First-principles data

BaIn2O4 in P6322 by DFT-r2SCAN -> volume 19.3 Å³ per atom [expt.: BaIn2O4 (P21/c): volume 14.68 Å³/atom (diffraction)]
TiV2C2 in Immm, interstitial B by DFT-r2SCAN -> binding energy of one added B atom 0.35 eV, volume that one added B atom takes up 1.6 Å³, change of the cell's net moment with one B atom added 0.00 μB
AlB2-type ScB₂ (112̄2) by DFT-r2SCAN -> surface energy 2.72 J/m²
ZnMn₂Te₄ in Fd3̄m by DFT-r2SCAN -> energy of the cheapest swap of two unlike atoms 0.72 eV
Hf₅AgSn₃ in P6₃/mcm by DFT-r2SCAN -> volume 20.9 Å³ per atom
Fe₂Rh in Cmcm by DFT-r2SCAN -> net moment 2.35 μB per atom
Hg₇Zn₈SnS₁₆ in P1 by r²SCANh -> calculated band gap 1.17 eV
D023 Pd₃In (116) by DFT-r2SCAN -> surface energy 1.47 J/m²
RbGe₃As₃ in Pnma by DFT-r2SCAN -> energy of formation -0.26 eV per atom
Ge4Se9 in Pca21, scheme: MBD-FI, parts: layers by HSE06 without dispersion (on r²SCAN+D4's structures) -> exfoliation energy in HSE06 without a dispersion term -1.5 meV/Å²
Pb₄SnTeS₄ in R3m by DFT-r2SCAN -> net moment 0.00 μB per atom
Pd₅Se₄ in I4/m by DFT-r2SCAN -> bulk modulus 70 GPa
VMo₄Ge₃ in I4/mcm by DFT-r2SCAN -> volume 14.7 Å³ per atom
TmCoC₂ (100) in Amm2 by RPBE -> adsorption energy of whole NH3 in RPBE -0.89 eV
CuCd₂InS₄ in I4̄2m by DFT-r2SCAN -> shear modulus 21 GPa, Young's modulus 58 GPa
Bi₇Ta₃O₁₈ in P1 by DFT-r2SCAN -> electronic permittivity by r2SCAN 5.67
Sb2S3 in P21/c by r²SCAN+rVV10 -> net moment 0.00 μB per atom
Ba2CoGe2O7 in P-421m by DFT-HSE06 -> calculated least direct gap 3.78 eV, density 4.99 g/cm³, energy above competing phases -18 meV/atom
BaZn(CN₂)₂ (100) in Pbca by r²SCAN+rVV10 -> ionization potential 5.00 eV
ordered Sc₁.₅In₀.₅N (0001) in P6₃/mmc by r²SCAN+rVV10 -> surface energy 1.85 J/m²
Sr5Ge2N6 in P212121, Na on Sr's site by the study of a defect (r²SCAN, against HSE06's band edges) -> defect's formation energy in mid-gap, under the growth that favours it 1.02 eV
La₃AsS₆ in Cmc2₁ by DFT-r2SCAN -> net moment 0.00 μB per atom
KNaS2O7 in P-1 by DFT-r2SCAN -> density 2.59 g/cm³, energy above competing phases -5 meV/atom, cohesive energy 4.30 eV/atom
ordered Mg₀.₈Hg₀.₂S in R3m by DFT-r2SCAN -> binding energy of a hydrogen-like donor 69.1 meV, orbital radius of a hydrogen-like donor 12.8 Å, static permittivity that screens a point charge 8.2
Ca₆SiO₈ in Fm3̄m by DFT-HSE06 -> energy of formation -2.92 eV per atom
thortveitite-type In₂Si₂O₇ by r²SCAN+rVV10 -> net moment 0.00 μB per atom
SbTeSe in C2/m, (40-1) surface by r²SCAN+rVV10 -> surface energy 0.31 J/m²
Sc₂Fe₃Ga₄ in Cmc2₁ by DFT-r2SCAN -> volume 15.5 Å³ per atom
AgMg₂GaSe₄ in I4̄2m by r²SCAN+rVV10 -> volume 25.2 Å³ per atom
In₂Se₂S in I4₁md by r²SCAN+rVV10 -> density 4.23 g/cm³, energy above competing phases 86 meV/atom, cohesive energy 3.38 eV/atom
In2Ge2O7 in Fd-3m by DFT-HSE06 -> net moment 0.00 μB per atom
TaW in Cmmm by DFT-r2SCAN -> elongation of the equilibrium shape 1.02, flatness of the equilibrium shape 1.02, mean surface energy of the equilibrium shape 3.11 J/m², formation energy of a 5 nm particle 0.354 eV per atom, sphericity of the equilibrium shape 0.94